Computed values

| Formula | Symmetry | System | Theory | Remark | Result | measured |
|---|---|---|---|---|---|---|
| CoMgGe | P4/nmm | +1.5% biaxial strain in (001), no Poisson relaxation | PBEsol | without LO-TO splitting | highest Γ-point phonon frequency 285 cm-1 | - |
| Mg$_3$CaH$_4$N$_4$ | P2 | - | HSE06 | without LO-TO splitting | highest Γ-point phonon frequency 3320 cm-1 | - |
| ordered BeS$_{0.5}$Se$_{0.5}$ | I-42d | - | r2SCAN | - | bulk modulus K 89 GPa | - |
| RhNa$_2$ | Fm-3m | - | PBEsol | - | net spin moment 0.2 μB per atom | - |
| AlLu$_3$C | Pm-3m | using the Sc$_3$AlC cell parameters | rev-vdW-DF2 | - | electronic DOS in a window of about ±0.2 eV centered on the Fermi energy 0.238 states/eV per atom | - |
| ordered WGe$_{0.5}$Si$_{1.5}$ | P4mm | - | LDA | - | formation energy from the elements -0.3 eV atom⁻¹ | - |
| SnCdGe$_2$O$_6$ | R3 | using the MgSnGe$_2$O$_6$ cell parameters | rVV10 | without LO-TO splitting | highest Γ-point phonon frequency 649 cm-1 | - |
| YAuSO | Cm | - | PBEsol | - | low-frequency dielectric constant 11 | - |
| Sn$_3$ZrSSe$_7$ | P3m1 | - | optB88-vdW | - | bulk modulus K 32 GPa | - |
| Ga$_2$Se$_2$S | Cm | -1.5% (100) biaxial strain | LDA | - | calculated band gap 0.9 eV | - |
| Na$_2$RbBN$_2$ | I4/mmm | - | r2SCAN | - | formation energy from the elements -0.7 eV atom⁻¹ | - |
| HfLu$_2$O$_5$ | C2/c | - | SevenNet-l3i5 (machine-learned potential) | - | formation energy from the elements -3.6 eV atom⁻¹ | - |
| Pt$_5$V | Cmmm | - | HSE06 | - | formation energy from the elements -0.5 eV atom⁻¹ | - |
| iron monoaluminide (FeAl) | Imma | - | r2SCAN | - | mean atomic volume 13 Å³/atom | FeAl (Pm-3m): volume = 12.32 Å³/atom (diffraction) |
| ordered ZrS$_{0.25}$Te$_{1.75}$ | P3m1 | - | r2SCAN+rVV10 | - | mean atomic volume 30 Å³/atom | - |
| CdZn4Te5 | P3m1 | +1% biaxial strain in the (0001) plane | HSE06 | - | calculated band gap 1.9 eV | - |